Calculated properties

trinickel disulfide (Ni$_{3}$S$_{2}$) in P-42$_{1}$m, No. 113 / r2SCAN meta-GGA / theoretical bandgap energy: 0.0 eV; vs observed: Ni3S2 (R32): band gap = 0 eV (a metal, no gap)
BeIr$_{4}$Zr in P4/nmm, No. 129 / r2SCAN meta-GGA / mean atomic volume: 14 Å³/atom
YTlCl$_{4}$ in P2/c, No. 13 / r2SCAN+rVV10 / E$_{f}$: -2.2 eV per atom
OsFeO$_{4}$ in C2/m, No. 12 / r2SCAN+U / mass per unit volume: 8.07 g/cm3 / energy relative to the most stable decomposition products: 20 meV/atom / Fermi-level density of states: 0.03 per eV per atom